Simulation summary

crystal  space group  case  theory  remark  result  experimental value
cubic KLaTi2O6  #225  lattice parameters set to KLaHf2O6 values  LDA+U  -  GH 74.20 GPa; VRH Young's modulus 177.3 GPa; elastic stiffness coefficient c11 176.5 GPa; elastic stiffness coefficient c12 57.12 GPa; elastic stiffness coefficient c44 85.82 GPa  -
rhombohedral ScIn2GaO6  #146  -  MACE-MPA-0+D3(BJ) (machine-learned potential)  -  GH 69.85 GPa; VRH Young's modulus 184.0 GPa; elastic stiffness coefficient c11 285.1 GPa; elastic stiffness coefficient c12 141.7 GPa; elastic stiffness coefficient c13 109.7 GPa; elastic stiffness coefficient c33 231.5 GPa  -
tetragonal YInN2  #123  -  DFT-PBEsol  -  GH 107.9 GPa; VRH Young's modulus 266.1 GPa; elastic stiffness coefficient c11 321.2 GPa; elastic stiffness coefficient c12 79.63 GPa; elastic stiffness coefficient c13 98.86 GPa; elastic stiffness coefficient c33 300.8 GPa  -
tetragonal Ca2CuFeO4  #123  -  rigid-ion Morse (force field)  doubtful: it relaxed to a cell whose proportions differ from the given one's by over 8%  GH 71.09 GPa; VRH Young's modulus 182.2 GPa; elastic stiffness coefficient c11 359.0 GPa; elastic stiffness coefficient c12 168.8 GPa; elastic stiffness coefficient c13 25.21 GPa; elastic stiffness coefficient c33 201.8 GPa  -
trigonal ordered CuIn0.5Al0.5O2  #164  lattice parameters set to Cu2InGaO4 values  DFT-PBE  -  GH 42.88 GPa; VRH Young's modulus 114.2 GPa; elastic stiffness coefficient c11 149.4 GPa; elastic stiffness coefficient c12 68.54 GPa; elastic stiffness coefficient c13 76.77 GPa  -
HgGa2S4  Ama2  -  PET-MAD-S 1.6+D3(BJ) (machine-learned potential)  -  GH 19.85 GPa; VRH Young's modulus 51.87 GPa; highest Γ-point phonon frequency of the simulation cell 376.3 cm-1; energy difference ΔE with respect to the I-4 ordered configuration 54.56 meV/atom; Poisson's ratio from the Hill-averaged bulk and shear moduli 0.306; polycrystalline P-wave velocity 3.796 km s⁻¹  -
trigonal BaCd2CTe  #156  -  DFT-PBE  -  GH 21.80 GPa; VRH Young's modulus 56.28 GPa; elastic stiffness coefficient c11 66.85 GPa; elastic stiffness coefficient c12 33.20 GPa; elastic stiffness coefficient c13 30.17 GPa; elastic stiffness coefficient c33 84.50 GPa  -
PbSe  Fm-3m  on the lattice of PbS  MS2  -  GH 35.64 GPa; VRH Young's modulus 93.22 GPa; elastic stiffness coefficient c11 209.9 GPa; elastic stiffness coefficient c12 16.38 GPa; elastic stiffness coefficient c44 15.47 GPa; Poisson's ratio from the Hill-averaged bulk and shear moduli 0.308  unstrained PbSe (Fm-3m): shear modulus 25.4 GPa, Young's modulus 64.3 GPa (polycrystal, resonant ultrasound spectroscopy), C44 15.9 GPa (300 K), Poisson's ratio 0.27 (polycrystal); unstrained PbSe (rock salt, Fm-3m): C11 123.7 GPa (298 K), C12 19.3 GPa (298 K)
tetragonal Li4SrSe2I2  #123  -  MACE-MPA-0 (machine-learned potential)  -  GH 10.29 GPa; VRH Young's modulus 26.93 GPa; elastic stiffness coefficient c11 38.94 GPa; elastic stiffness coefficient c12 17.53 GPa; elastic stiffness coefficient c13 15.70 GPa; elastic stiffness coefficient c33 36.19 GPa  -
NiZnSn2  P-3m1  -  SevenNet-l3i5 (machine-learned potential)  -  GH 21.86 GPa; VRH Young's modulus 58.91 GPa; elastic stiffness coefficient c11 88.04 GPa; elastic stiffness coefficient c12 49.79 GPa; elastic stiffness coefficient c13 45.33 GPa; elastic stiffness coefficient c33 129.8 GPa  -
B2 ScAg  Pm-3m  -  SevenNet-0 (machine-learned potential)  -  GH 13.35 GPa; VRH Young's modulus 37.82 GPa; elastic stiffness coefficient c11 84.25 GPa; elastic stiffness coefficient c12 71.50 GPa; elastic stiffness coefficient c44 21.78 GPa; Poisson's ratio from the Hill-averaged bulk and shear moduli 0.417  -
rhombohedral AgAlSSe  #160  -  DFT-PBE  doubtful  GH 13.42 GPa; VRH Young's modulus 36.81 GPa; elastic stiffness coefficient c11 70.48 GPa; elastic stiffness coefficient c12 43.75 GPa; elastic stiffness coefficient c13 32.16 GPa; elastic stiffness coefficient c33 71.76 GPa  -
trigonal Zr3CN2  #164  -  SevenNet-0 (machine-learned potential)  -  GH 114.4 GPa; VRH Young's modulus 295.5 GPa; elastic stiffness coefficient c11 381.8 GPa; elastic stiffness coefficient c12 154.4 GPa; elastic stiffness coefficient c13 170.5 GPa; elastic stiffness coefficient c33 378.2 GPa  -
cubic RbGeI3  #221  -  DFT-PBEsol  -  GH 11.87 GPa; VRH Young's modulus 30.01 GPa; elastic stiffness coefficient c11 50.19 GPa; elastic stiffness coefficient c12 6.79 GPa; elastic stiffness coefficient c44 7.73 GPa  -
L12 Fe3Pt  Pm-3m  -  PET-OMat-S (machine-learned potential)  -  GH 38.77 GPa; VRH Young's modulus 106.0 GPa; elastic stiffness coefficient c11 154.7 GPa; elastic stiffness coefficient c12 122.5 GPa; elastic stiffness coefficient c44 68.86 GPa; Poisson's ratio from the Hill-averaged bulk and shear moduli 0.367  -
6H-ZnS  #186  -  DFT-r2SCAN  -  GH 35.63 GPa; VRH Young's modulus 92.85 GPa; elastic stiffness coefficient c11 129.3 GPa; elastic stiffness coefficient c12 59.95 GPa; elastic stiffness coefficient c13 45.13 GPa  ZnS (phase not stated): Young's modulus 74.5 GPa; ZnS (β, F-43m): shear modulus 31.2 GPa